Rb4P21I (Cmcm): calculated and measured properties

Volume: calculated: r2SCAN+rVV10 27.38 Å³/atom | expt.: 27.29 Å³/atom (diffraction)